Computed values

[HSE06+D3] Cl in P21/c, at 1.5 GPa (remark: without LO-TO splitting): top zone-centre optical mode = 550 1/cm [experiment: Cl (Cmce) at ambient pressure: highest zone-centre phonon = 540 cm⁻¹ (15 K, Raman spectroscopy)]
[SevenNet-0 (machine-learned potential)] LaAg2GeSi in I4mm, tetragonal, +2.4% biaxial strain in the (001) plane (remark: without LO-TO splitting): top zone-centre optical mode = 322 1/cm
[GGA-PBEsol] WTaNb2C2 in P3m1, trigonal (remark: without LO-TO splitting): top zone-centre optical mode = 662 1/cm
[HSE06] Cd2HfO4 in C2/m, monoclinic (remark: without LO-TO splitting): top zone-centre optical mode = 691 1/cm
[r²SCAN] Tl3InP2Sb2 in C2, monoclinic (remark: without LO-TO splitting): top zone-centre optical mode = 296 1/cm
[r²SCAN] CoRh2Pt in I-4m2 (remark: without LO-TO splitting): top zone-centre optical mode = 241 1/cm
[GGA-PBEsol] FrK3Cl4 in Cmmm, orthorhombic (remark: without LO-TO splitting): top zone-centre optical mode = 160 1/cm
[r²SCAN] Al5P4Sb in R3m, rhombohedral, +0.5% biaxial strain in the (0001) plane (remark: doubtful: the differences between the cells may be largely numerical noise or rounding; without LO-TO splitting): top zone-centre optical mode = 466 1/cm